According to r²SCAN, monoclinic Co2Ir3NiAl6 (Pm) has a mean Ir-site bond distance (CN = 14) of 2.727 Å.

According to r²SCAN, Nb3CrAl2C2 (P3m1) has a heat of formation of -0.45 eV/atom.

According to vdW-DF2, monoclinic Sr2HfSbO6 (P2_1/c) has a theoretical energy band gap of 0.00 eV.

According to HSE12s, tetragonal HgAl2Po4 (I-4) (+2% (001) biaxial strain) has a theoretical energy band gap of 0.84 eV.

At the GGA-PBEsol level, monoclinic Cu4Al3 (C2/m) shows a DOS within ~0.2 eV of EF of 0.274 states/eV per atom and an energy difference ΔE with respect to the Immm phase of 17.32 meV/atom.

According to MACE-MPA-0 (machine-learned potential), tetragonal LaGaO (P4/nmm) has a lowest zone-centre optic mode frequency (negative when imaginary) of 28.80 cm⁻¹.

According to LDA, trigonal ordered Sc0.125In0.75Ga0.125N (P3m1) has an electron effective mass of 0.08 m₀.

According to LDA, triclinic C7H9NO2S (P1) (under an applied pressure of 2 GPa) (remark: doubtful) has a reciprocal of the direction-averaged inverse hole effective mass of 2.702 m₀.

According to rev-vdW-DF2, trigonal ordered SbGaS0.5Se2.5 (P-3m1) (+0.5% [11-20] uniaxial strain) has a volume per atom of 24.1 Å3/atom.

According to PBEsol+DMFT, orthorhombic Mn3B4 (Immm) (-1.6% (100) biaxial strain) has a theoretical energy band gap of 0.00 eV. As measured, unstrained Mn3B4 (Immm) has a band gap of 0 eV (metallic, no gap).

At the GGA-PBEsol level, hexagonal Tb2O3 shows a volume per atom of 13.4 Å3/atom. Measurements on Tb2O3 (C2/m) find a volume of 14.19 Å³/atom (diffraction).

At the GGA-PBEsol level, hexagonal Li3Sb (+1.2% (0001) biaxial strain) shows an εzz (z normal to the (0001) plane) of -0.047 %.

According to r²SCAN, tetragonal Nb2VPt (P4_2/mmc) (opposite spins on successive (001) layers) has a magnetic moment of 0.00 μ_B/atom.

At the PET-OMat-S (machine-learned potential) level, tetragonal Mg4MnSe4Te (I-4) shows a K0 of 43 GPa.

At the r²SCAN level, trigonal Y2Pt4PbGa (P-3m1) shows a DOS within ~0.4 eV of EF of 0.452 states/eV per atom.

At the GGA-PBEsol level, tetragonal ordered Hf0.8Zr0.2Mn (P4/mmm) (spin polarization neglected) shows a volume per atom of 15.2 Å3/atom.

At the r²SCAN+D3(BJ) level, triclinic C12H12N2Te2 (P-1) shows a maximum distance from N to its first-shell neighbors of 1.339 Å.

At the r²SCAN level, tetragonal MoAu4 (I4/mmm) shows a DOS within ~0.2 eV of EF of 0.421 states/eV per atom.

According to r²SCAN, cubic VSi (P2_13) has a K0 of 190 GPa.

At the GW (G0W0@r²SCAN) level, orthorhombic HfSi3C4 (Amm2) (Pm atomic arrangement) shows a median energy of optical excitations of 6.395 eV.

At the HSE06 level, monoclinic Si2H2Cl4 (P2_1/c) (remark: doubtful) shows an electron effective mass of 1.68 m₀.

According to r²SCAN, GaSeS (P1) (remark: doubtful) has a static k value of 9.7.

According to GGA-PBEsol, tetragonal La2MnCo3P4 (P-4m2) has a heat of formation of -1.03 eV/atom.

At the HSE06 level, orthorhombic Pt5Zn3 (Pbam) shows a DOS within ~0.4 eV of EF of 0.384 states/eV per atom.

At the r²SCAN+D3(BJ) level, trigonal VPt2S6 (P-3m1) shows a volume per atom of 18.3 Å3/atom.

At the GGA-PBEsol level, hexagonal WAs (P6_3/mmc) shows a volume per atom of 15.6 Å3/atom.

At the PET-OMAD-S (machine-learned potential) level, La4NiO8 (Cmmm) shows a volume per atom of 13.7 Å3/atom.

According to GGA-PBEsol, CaMnIrGe2 (I-4m2) has a magnetic moment of 0.51 μ_B/atom.

According to r²SCAN, monoclinic NaZrPO5 (C2/c) has a heat of formation of -2.99 eV/atom.

According to SCAN+rVV10, monoclinic Hf2SnSSe5 (Cm) (remark: doubtful: the gap is so narrow that the bands may be inverted) has an electron effective mass of 0.44 m₀.

At the HSE06 level, orthorhombic La4CoPdN4 (Cmmm) shows a maximum local spin moment of 1.832 Bohr magnetons.

At the GGA-PBEsol level, tetragonal SmAsO4 (I4_1/a) (-0.8% (001) biaxial strain) shows a magnetic moment of 0.83 μ_B/atom.